Ga4TeSeS2 (P3m1) by rVV10 -> calculated electronic band gap 0.20 eV
HfTaGe2 (P4/mmm) by MACE-MPA-0 (machine-learned potential) -> formation energy per atom -0.28 eV per atom
HfPb$_5$C$_3$Ge$_3$ (P3m1, trigonal) by GGA-PBEsol -> formation energy per atom 0.96 eV per atom
K$_2$PdC$_2$ (P-3m1, trigonal) by GGA-PBEsol (remark: without LO-TO splitting) -> maximum zone-center phonon frequency (no LO-TO splitting) 1828 cm-1 [experimental value: highest zone-centre phonon 1850 cm⁻¹ (powder, Raman)]